Computed values

When Li3Sc3Ag3Al2Ga (Imm2) (+0.5% biaxial strain in the (001) plane) is calculated with r²SCAN, the unit-cell parameter a is 4.577 Å, the b-axis length is 13.73 Å, the cell length c is 6.409 Å, the density is 4.970 g/cc, the mean nearest-neighbour distance is 2.774 Å and the minimum first-shell distance around Ga is 2.769 Å.
We ran LDA on tetragonal WAg (P4/nmm, No. 129) and found that its formation energy per atom is 0.41 eV/atom.
We ran HISS on monoclinic Ti<sub>2</sub>HgI<sub>2</sub>Br<sub>2</sub> (C2/m, No. 12) and found that its computed bandgap energy is 0.40 eV.
When GaB4As2P2Sb (P1) is calculated with r²SCAN, the cell volume per atom is 15.2 Å³ per atom.
We ran optB88-vdW on orthorhombic Sc<sub>2</sub>B<sub>3</sub>N<sub>5</sub> (Imm2, No. 44) (remark: doubtful: it includes the strain energy of another functional's geometry) and found that its formation energy per atom is -1.21 eV/atom.
When orthorhombic titanium orthosilicate (Cmmm, No. 65) is calculated with r²SCAN (remark: without LO-TO splitting), the highest phonon wavenumber at q = 0 (without LO–TO splitting) is 874 1/cm.
We ran r²SCAN-L on tetragonal FePt<sub>2</sub>Pd (P4/mmm, No. 123) (remark: not the ground state) and found that its net spin moment is 0.99 Bohr magnetons per atom.
We ran DD-r²SCANH on Ge3Se4O2 (P1) (+2.4% biaxial strain in the (010) plane, other dimensions held) and found that its computed minimum direct band gap is 2.664 eV.
We ran r²SCAN on tetragonal Pt<sub>2</sub>Au (I4/mmm, No. 139) and found that its cell volume per atom is 16.0 Å³ per atom.
When Zr3Pd4Bi2As2 (I-42m) is calculated with HISS, the computed bandgap energy is 0.57 eV.
We ran mBEEF on GaInAl2O6 (P-3m1) and found that its harmonic mean of the directional hole effective masses is 1.545 m0.
We ran HSE on trigonal Ag<sub>3</sub>Ga<sub>2</sub> (P-3m1, No. 164) and found that its lowest optical-branch frequency at the BZ center (negative for an imaginary mode) is 41.83 1/cm.
We ran LDA on BaPt2Al2 (I4/mmm) and found that its DOS within ~0.2 eV of E<sub>F</sub> is 0.436 states/eV per atom.
When tetragonal ScPt<sub>2</sub>In (P4/mmm, No. 123) is calculated with GGA-PBEsol, the DOS within ~0.2 eV of E<sub>F</sub> is 0.432 states/eV per atom, the ⟨v<sub>F</sub>⟩ is 5.667 10⁵ m/s, the Voigt–Reuss–Hill shear modulus is 49.75 GPa, the VRH Young's modulus is 135.2 GPa, the elastic stiffness constant C<sub>11</sub> is 194.3 GPa and the elastic stiffness constant C<sub>12</sub> is 158.6 GPa.
When BaTe (P63/mmc) (at 1.5 GPa) is calculated with PET-OMAD-S+D3(BJ) (machine-learned potential), the cell volume per atom is 39.0 Å³ per atom. When BaTe (Fm-3m) at ambient pressure is measured, the volume is 42.62 Å³/atom (diffraction).
When orthorhombic Fr<sub>3</sub>CsCuBr<sub>3</sub> (Amm2, No. 38) is calculated with r²SCAN, the highest Γ-point phonon frequency of the simulation cell is 79.14 1/cm and the excess enthalpy over a mechanical mixture of Cmmm Fr<sub>4</sub>CuBr<sub>3</sub> and Cmmm Cs<sub>4</sub>CuBr<sub>3</sub> is 0.986 meV per atom.
When monoclinic Au<sub>2</sub>AgZn (Pm, No. 6) is calculated with GGA-PBEsol, the lowest optical-branch frequency at the BZ center (negative for an imaginary mode) is 17.30 1/cm.
When trigonal Pb<sub>2</sub>SnSSe<sub>2</sub> (P-3m1, No. 164) is calculated with PET-MAD-S 1.6 (machine-learned potential), the formation energy per atom is -0.60 eV/atom.
We ran optB86b-vdW on CSi7 (Cm) and found that its DOS within ~0.2 eV of E<sub>F</sub> is 0.047 states/eV per atom.
We ran HSE on monoclinic ordered InP<sub>0.4</sub>As<sub>0.6</sub> (Cm, No. 8) (at 6 gigapascals) and found that its unit-cell parameter a is 13.76 Å, its b-axis length is 4.147 Å, its cell length c is 10.16 Å, its density is 5.668 g/cc and its mean nearest-neighbour distance is 2.516 Å.
We ran r²SCAN on cubic LiBC<sub>4</sub>P<sub>4</sub> (P-43m, No. 215) and found that its lowest optical-branch frequency at the BZ center (negative for an imaginary mode) is -28.64 1/cm, its direction-averaged optical dielectric constant is 2.962, its directionally averaged long-wavelength refractive index is 1.721 and its n<sub>e</sub> − n<sub>o</sub> is 0.000.
We ran AM05 on orthorhombic Rb<sub>4</sub>IBr<sub>3</sub>F<sub>4</sub> (Amm2, No. 38) (remark: doubtful: it includes the strain energy of another functional's geometry) and found that its excess enthalpy over a mechanical mixture of I4/mmm RbBrF and I4/mmm RbIF is -4.421 meV per atom.
When tetragonal BaLaHf<sub>2</sub>O<sub>5</sub> (P4/mmm, No. 123) is calculated with vdW-DF2 (remark: doubtful: it includes the strain energy of another functional's geometry), the formation energy per atom is -3.38 eV/atom.
When trigonal CrCdInF<sub>6</sub> (P312, No. 149) is calculated with r²SCAN (remark: without LO-TO splitting), the highest phonon wavenumber at q = 0 (without LO–TO splitting) is 503 1/cm.